Simulation summary

| Compound | Symmetry | Theory | Cell volume per atom [Å³ per atom] | measured |
|---|---|---|---|---|
| PtCoOSe | R3m | PBE | 14.2 | - |
| orthorhombic Zn2SiO4 | Pbam | rigid-ion Morse (force field) | 9.2 | Zn2SiO4 (R-3): volume 12.52 Å³/atom (diffraction) |
| Sb4Se3S3 | Cm | PBE+D3(BJ) | 25.0 | - |
| GaAl2AsSb2 | Imm2 | r²SCAN | 27.1 | - |
| hexagonal HfMoN2 | P-6m2 | PBEsol | 10.5 | - |
| γ-MoC | P-6m2 | PET-MAD-S 1.6 (machine-learned potential) | 10.4 | - |
| CdMgSTe | P3m1 | PET-OMat-S+D3(BJ) (machine-learned potential) | 28.6 | - |
| ZB InAs | - | PBE | 29.6 | volume 27.79 Å³/atom (diffraction) |
| tetragonal MgZn4O5 | I-4 | rigid-ion Morse (force field) | 11.7 | - |
| cubic WO3 | - | PBEsol | 13.7 | WO3 (P21/c): volume 13.24 Å³/atom (diffraction) |
| orthorhombic Cd5SSe4 | Imm2 | PBE | 28.9 | - |
| orthorhombic CsPbBr3 | - | PBEsol | 36.6 | volume 39.83 Å³/atom (diffraction) |